At the DFT-PBEsol level, SnCO$_4$ in Cc shows a volume per atom of 12 A^3/atom.

At the DFT-PBE level, Na$_5$AuSb$_2$ in R-3m shows a volume per atom of 28 A^3/atom.

According to PBE+D3(BJ), magnesium hydride in P4$_2$/mnm (pressure: 16 GPa) has a volume per atom of 8 A^3/atom.

When unstrained PdSb2 (Pa-3) is measured, the volume is 22.45 Å³/atom (diffraction). According to DFT-PBE, palladium diantimonide in C2/c (-2.4% equibiaxial strain in (001)) has a volume per atom of 26 A^3/atom.